Computed values

| Compound | Space group | Case | Theory | Remark | Result | experiment |
|---|---|---|---|---|---|---|
| orthorhombic CuBiPCl | Pmn21, no. 31 | - | GGA-PBEsol | without LO-TO splitting | highest-frequency Γ mode without LO–TO splitting 363 1/cm | - |
| ilmenite CdSnO3 | - | -1.5% (0001) biaxial strain | PBEsol+D3 | - | elastic strain energy 5.410 meV/atom; mean in-plane stress σ∥ (positive = tensile) -4.454 GPa | - |
| hexagonal CsMgCl3 | P63/mmc | - | GGA-PBE | - | theoretical Eg^dir 5.125 eV | band gap = 8.5 eV |
| trigonal ordered Ga0.5Al0.5P | P3m1, no. 156 | +1.5% uniaxial strain parallel to [11-20] | MS2 | - | electron effective mass m* 0.39 m_e | - |